First-principles data

Compound & Space group & Case & Functional & Remark & Result & experiment \\
\hline
Cs4AcY3Te8 & C2/m & - & DFT (r2SCAN) & - & theoretical E_gap 1.83 eV & - \\
Al4 Ni1 Rh1 & No. 123 & - & rSCAN & - & theoretical E_gap 0.00 eV & - \\
Al12 Mn1 & No. 204 & Zn_Al, 1 in 24 & DFT (LDA) & doubtful: it includes the strain energy of another functional's geometry & substitutional energy 0.15 eV & - \\
Ba1 Ca3 Sr2 & No. 123 & - & DFT (r2SCAN) & - & ΔH_f 0.03 eV/atom & - \\
In3P2As & Pmn21 & (100) surface, 6.3 Å film & r2SCAN+D4+SOC & doubtful: it includes the strain energy of another functional's geometry & surface energy γ 0.80 J/m^2 & - \\
Ca4 Pb1 Te5 & No. 139 & (100)-oriented surface, 6.7 Å film & DFT (r2SCAN) & - & surface energy γ 0.70 J/m^2 & - \\
NiO & Fm-3m & In substituting for Ni, 1 in 16 & DFT (PBEsol) & not the ground state; doubtful: two programs disagree under PBEsol & D(E) averaged from about 0.4 eV below to about 0.4 eV above E_F 0.760 states/eV per atom; total spin magnetic moment of the cell 22.69 μB; maximum site-projected spin moment 1.442 μB & - \\
NaAsS2 & C2/c & - & hybrid DFT (HSE06) & - & theoretical smallest valence-to-conduction band gap at the same k-point 2.263 eV & NaAsS2 (P21/c): band gap = 2.23 eV \\
Sc2BiO & P4/nmm & - & r2SCAN+rVV10 & - & D(E) averaged from about 0.2 eV below to about 0.2 eV above E_F 0.433 states/eV per atom & - \\
Li1 W15 & No. 166 & far pair & mBEEF & - & D(E) averaged from about 0.4 eV below to about 0.4 eV above E_F 0.467 states/eV per atom & - \\
PdFeTe2 & P-3m1 & (10-10) surface, 10.3 Å film & DFT (r2SCAN) & - & D(E) averaged from about 0.2 eV below to about 0.2 eV above E_F 0.563 states/eV per atom; spin polarization ratio near the Fermi energy -33.33 %; maximum site-projected spin moment 3.279 μB & - \\
Ge2 Pt1 S2 Te2 & No. 12 & sheet, 2 layers & rVV10 & - & electron effective mass 0.19 m₀ & - \\
BaRu2AsP & I4mm & - & DFT (r2SCAN) & - & D(E) averaged from about 0.4 eV below to about 0.4 eV above E_F 0.349 states/eV per atom & - \\
Ca4Ag2InGa & R-3m & - & DFT (PBEsol) & - & ΔH_f -0.37 eV/atom & - \\
LaCr2P2 & I4/mmm & - & DFT (r2SCAN) & - & D(E) averaged from about 0.4 eV below to about 0.4 eV above E_F 0.818 states/eV per atom; spin polarization ratio near the Fermi energy 16.87 %; maximum site-projected spin moment 1.873 μB & - \\
2H-WS2 & - & sheet, 3 layers & r2SCAN+D3(BJ) & - & mean nearest-neighbour distance 2.406 Å; thickness excluding van der Waals radii 15.56 Å; mean spacing of neighbouring layers 6.220 Å & - \\